DFT results

ordered HgS0.4Se0.6 (Cm, No. 8) / DFT (r2SCAN) / volume 28 Å3/atom
TaMoN (P4/nmm, No. 129) / SevenNet-l3i5 (machine-learned potential) / volume 13 Å3/atom [experimental value: volume = 12.34 Å³/atom (diffraction)]
Cs6Sn2Bi3Sb3 (P1, No. 1) / DFT-PBEsol (remark: doubtful: it relaxed to a cell whose proportions differ from the given one's by over 8%) / volume 45 Å3/atom
SrAl (R-3m, No. 166) / r2SCAN+rVV10 / volume 37 Å3/atom
La2Rh3Hg (R-3m) / HSE12s / volume 20 Å3/atom
Ag8Al (I4/mmm, No. 139) / PET-MAD-S 1.6 (machine-learned potential) / volume 17 Å3/atom
Rh2S3 (Pbcn) / DFT (r2SCAN) / volume 16 Å3/atom [experimental value: volume = 15.54 Å³/atom (diffraction)]
Ba2SrLaRuZnO8 (Amm2, No. 38) / hybrid DFT (HSE06) / volume 15 Å3/atom
Pb2FeNbO6 (Fm-3m, No. 225) / CHGNet 0.3.0 (machine-learned potential) / volume 13 Å3/atom
H4Hg2N2BrCl (Pmm2) / HSE06+D3 / volume 16 Å3/atom
Fe2Se2S (C2, No. 5) / DFT-PBEsol / volume 15 Å3/atom
Zn3S2Te (Imm2, No. 44) / DFT (r2SCAN) / volume 22 Å3/atom